First-principles data

As measured, unstrained Si (4-layer polytype, P63/mmc) has a highest zone-centre phonon of 516 cm⁻¹ (powder, Raman at room temperature).
Task: estimate the GGA-PBEsol result for lonsdaleite Si ((10-10) plane strained biaxially by -1.5%) (remark: without LO-TO splitting).
Answer: highest Γ-point phonon frequency 515 cm^-1

Q: What does GGA-PBEsol give for RbRaF6 (space group Pm-3) (-2% uniaxial strain along [001]) (remark: without LO-TO splitting)?
A: The highest Γ-point phonon frequency is 328 cm^-1.

Q: What does r²SCAN give for MgLaCu2 intermetallic (space group Fm-3m, no. 225) ((111) plane strained biaxially by +1.2%) (remark: without LO-TO splitting)?
A: The highest Γ-point phonon frequency is 229 cm^-1.

Task: estimate the GGA-PBEsol result for Nb2Ti2C3N (space group Cmmm, no. 65) (remark: without LO-TO splitting).
Answer: highest Γ-point phonon frequency 730 cm^-1